DFT results

compound  symmetry  measured  functional  remark  result
C3H10ClN3S  P-1  -  r2SCAN+rVV10  -  H–N nearest-neighbor distance 1.03 Å; C–H nearest-neighbor distance 1.09 Å; C–N nearest-neighbor distance 1.18 Å; C–S nearest-neighbor distance 1.63 Å; H–Cl nearest-neighbor distance 2.14 Å
AgAu$_3$Zn$_2$  Cmmm, #65  -  r²SCAN  -  intensity reflection coefficient at 450 nm 62 %; intensity reflection coefficient at 550 nm 77 %; intensity reflection coefficient at 633 nm 85 %; intensity reflection coefficient at 650 nm 86 %
Na$_2$Hf$_2$SnTe$_6$  C2/m, #12  -  r2SCAN+rVV10  -  average QTAIM charge of Na 0.85 e; average QTAIM charge of Hf 1.87 e; average QTAIM charge of Sn 0.77 e; average QTAIM charge of Te -1.04 e
K3Sr3AlP4  P63mc  -  r2SCAN+rVV10  -  energy offset between the first and second valence bands 0.10 eV
V$_6$MnRh  Amm2, #38  -  r²SCAN  -  main component V$_{zz}$ of the EFG tensor at Mn -2.30 ×10²¹ V/m²; asymmetry parameter of the electric field gradient at Mn 0.11; size of the Mn NMR quadrupolar coupling C$_Q$ 18.4 MHz; highest nuclear quadrupole resonance frequency of manganese 5.50 MHz; main component V$_{zz}$ of the EFG tensor at Rh 1.44 ×10²¹ V/m²; asymmetry parameter of the electric field gradient at Rh 0.88
Lu$_3$NiGa$_5$  P$\bar{6}$2m, #189  -  r²SCAN  metallic, and in good metals electrons carry most of the heat  carrier thermal conductivity at room temperature according to the Wiedemann–Franz law 26 W/mK; K/G 1.37; longitudinal sound velocity 4.51 km/s; shear sound velocity 2.75 km/s; Debye velocity 3.04 km/s; Debye temperature T$_D$ 345 K; minimal lattice thermal conductivity (k$_{min}$) 0.81 W/mK
Pd$_9$Al$_2$Sb  P4/mmm, #123  -  r²SCAN  -  average QTAIM charge of Pd -0.46 e; average QTAIM charge of Al 1.72 e; average QTAIM charge of Sb 0.68 e
Sc$_3$Rh$_2$Ge$_3$  Cmcm, #63  -  r²SCAN  -  absorptive part of the interband relative permittivity at 0.5 eV 42; absorptive part of the interband relative permittivity at 0.75 eV 34; absorptive part of the interband relative permittivity at 1 eV 29; absorptive part of the interband relative permittivity at 1.25 eV 24; absorptive part of the interband relative permittivity at 1.5 eV 23; absorptive part of the interband relative permittivity at 2 eV 17
PdTe$_5$  P2/m, #10  -  r2SCAN+rVV10  -  incompressibility 42 GPa
NaYW$_2$O$_8$  I$\bar{4}$, #82  -  r²SCAN  -  main component V$_{zz}$ of the EFG tensor at Na -0.33 ×10²¹ V/m²; asymmetry parameter of the electric field gradient at Na 0.00; size of the Na NMR quadrupolar coupling C$_Q$ 0.840 MHz; highest nuclear quadrupole resonance frequency of sodium 0.420 MHz; main component V$_{zz}$ of the EFG tensor at Y -3.57 ×10²¹ V/m²; asymmetry parameter of the electric field gradient at Y 0.00
La$_2$AsN  P2/c, #13  -  r2SCAN+rVV10  -  cell volume per atom 25.4 A^3/atom
C11H6ClO3P  P-1  -  r2SCAN+rVV10  -  formation energy per atom -0.31 eV atom⁻¹
YOF  Pbca  YOF (R-3m): band gap 7.2 eV (powder)  HSE06  -  calculated direct gap E$_g$^dir 6.63 eV; calculated fundamental gap including spin–orbit effects 6.63 eV
Mn$_2$Fe$_3$Cr(PO$_4$)$_6$  P1, #1  -  r2SCAN+U  -  cell volume per atom 12.0 A^3/atom
Mo$_3$MnB$_4$  Pmm2, #25  -  r²SCAN  -  Mo 4d contribution to N(E$_F$) in states per eV per Mo atom 0.54; Mn 3d contribution to N(E$_F$) in states per eV per Mn atom 0.58; B 2p contribution to N(E$_F$) in states per eV per B atom 0.074
SrAlGeH  P3m1, #156  -  r²SCAN  -  number of electrons in occupied 3p states per Al atom 2.1; occupied Al 3p band centre relative to the VBM -3.75 eV; number of electrons in occupied 4s states per Ge atom 1.3; occupied Ge 4s band centre relative to the VBM -8.29 eV; number of electrons in occupied 4p states per Ge atom 3.7; occupied Ge 4p band centre relative to the VBM -1.78 eV
Ba$_3$RhCu  P2$_1$/m, #11  -  r²SCAN  -  shear modulus μ 8.9 GPa; E-modulus 22.7 GPa; Poisson's ratio 0.28; crystallographic density D$_x$ 5.20 g/cm³; modulus of hydrostatic compression 16.2 GPa; A^U 1.7
CuCo$_4$GaS$_8$  F$\bar{4}$3m, #216  -  HSE06  -  calculated energy gap 1.60 eV
Ca4LaSe5  I4/mmm  -  r2SCAN+rVV10  -  Ca–Se nearest-neighbor distance 2.94 Å; La–Se nearest-neighbor distance 2.97 Å
K$_2$Zn$_3$SiAs$_4$  C222, #21  -  HSE06  -  calculated direct gap E$_g$^dir 0.97 eV; calculated fundamental gap including spin–orbit effects 0.90 eV
Cu$_2$VO$_3$(PO$_4$)  Cm, #8  -  r2SCAN+U  -  magnetic moment per atom 0.00 μB/atom
Ba$_4$Sr  R$\bar{3}$m, #166  -  r²SCAN  -  magnetic moment per atom 0.05 μB/atom
CsAg$_2$AsO$_4$  I$\bar{4}$2m, #121  -  r²SCAN  -  main component V$_{zz}$ of the EFG tensor at As -0.88 ×10²¹ V/m²; asymmetry parameter of the electric field gradient at As 0.00; size of the As NMR quadrupolar coupling C$_Q$ 6.61 MHz; highest nuclear quadrupole resonance frequency of arsenic 3.31 MHz; main component V$_{zz}$ of the EFG tensor at O 11.8 ×10²¹ V/m²; asymmetry parameter of the electric field gradient at O 0.62
CsTl$_2$In$_3$F$_{12}$  R$\bar{3}$m, #166  -  HSE06  -  calculated direct gap E$_g$^dir 5.29 eV; calculated fundamental gap including spin–orbit effects 5.25 eV; calculated E$_g$^dir (with SOC) 5.25 eV